Calculated properties

Fe₂Co₃Pt₃ (P4mm); GGA-PBEsol; E_form: -0.11 eV atom⁻¹
CsCl-type rhodium aluminide; revPBE; E_form: -1.07 eV atom⁻¹; vs observed: formation enthalpy = -212.7 kJ/mol, or -1.102 eV/atom (powder, direct synthesis calorimetry)
YLuSi₂O₇ (C2/c); MACE-MPA-0 (machine-learned potential); E_form: -3.42 eV atom⁻¹
Sc₂GaAlO₆ (R3); LDA; E_form: -3.30 eV atom⁻¹
LiCuSb (P63mc); PBE+D3 (remark: doubtful: it includes the strain energy of another functional's geometry); E_form: -0.31 eV atom⁻¹
WMoSi₂C₄ (P3m1), P3m1 chemical order, 10% hetero-pairs; SevenNet-l3i5 (machine-learned potential); E_form: 0.16 eV atom⁻¹
KVW₂O₉ (Cmmm); PBE+U; E_form: -2.24 eV atom⁻¹
Sr2BiTaO6 (Amm2); SevenNet-0 (machine-learned potential); E_form: -2.43 eV atom⁻¹
SrPbCrNbO₆ (F4̄3m); GGA-PBE; E_form: -2.34 eV atom⁻¹
HfSSe (Cm); GGA-PBE (remark: doubtful: it includes the strain energy of another functional's geometry); E_form: -1.44 eV atom⁻¹
BaCaZr₂O₆ (I4̄2m); LDA; E_form: -3.77 eV atom⁻¹
MoFeCu₂ (Pmmm); rSCAN (remark: doubtful: it includes the strain energy of another functional's geometry); E_form: 0.30 eV atom⁻¹
Y2O3 (R-3c); GGA-PBEsol (remark: doubtful: it includes the strain energy of another functional's geometry); E_form: -3.62 eV atom⁻¹; vs observed: Y2O3 (C-type, Ia-3): formation enthalpy = -1878.2 kJ/mol (298 K)
Sc₂AlPAs₂ (P6̄m2); GGA-PBEsol; E_form: -0.55 eV atom⁻¹
Ru₃IrO₈ (Cmmm); MACE-MPA-0 (machine-learned potential); E_form: -1.12 eV atom⁻¹
SiGe (P6₃/mmc); GGA-PBEsol; E_form: 0.28 eV atom⁻¹
NiAgCuAl (F4̄3m); PET-OMat-S (machine-learned potential); E_form: -0.07 eV atom⁻¹
AuIn3 (Immm); LDA (remark: doubtful: it includes the strain energy of another functional's geometry); E_form: -0.04 eV atom⁻¹
Li₂TaVO₆ (C2/m); LDA; E_form: -2.76 eV atom⁻¹
AlBN2 (P3m1); GGA-PBE; E_form: -0.91 eV atom⁻¹
InB₂P₂As (I4̄m2); PET-OMat-S (machine-learned potential); E_form: 0.03 eV atom⁻¹
A15 Nb₃Ga; GGA-PBE; E_form: -0.19 eV atom⁻¹
KLi₂AsO₄ (I4̄2m); PBE+D3(BJ) (remark: doubtful: it includes the strain energy of another functional's geometry); E_form: -1.86 eV atom⁻¹
HfNi₃ (P6₃/mmc); vdW-DF-cx (remark: doubtful: it includes the strain energy of another functional's geometry); E_form: -0.55 eV atom⁻¹
HgInO2 (P63/mmc); GGA-PBEsol; E_form: -1.02 eV atom⁻¹
MoAs2 (C2/m), started as C2/m; LAK (remark: doubtful: it includes the strain energy of another functional's geometry); E_form: -0.15 eV atom⁻¹
alpha-quartz SiO2 (P3221); r²SCAN; E_form: -2.93 eV atom⁻¹; vs observed: formation enthalpy = -217 kcal/mol (α-quartz)
Ta₆PtAl (Pm3̄); GGA-PBE (remark: doubtful: it includes the strain energy of another functional's geometry); E_form: -0.29 eV atom⁻¹
beta-tin monosulfide (Cmcm); PET-MAD-S 1.6 (machine-learned potential) (remark: doubtful: it includes the strain energy of another functional's geometry); E_form: -0.48 eV atom⁻¹; vs observed: SnS (Pnma): formation enthalpy = -100 kJ/mol (298 K)
SiSn (I4̄m2); GGA-PBEsol; E_form: 0.27 eV atom⁻¹
Li₂VSe₂ (Fmm2); r²SCAN (remark: doubtful: it includes the strain energy of another functional's geometry); E_form: -1.00 eV atom⁻¹
KLiBi₂O₆ (R3); SevenNet-0+D3(BJ) (machine-learned potential); E_form: -1.22 eV atom⁻¹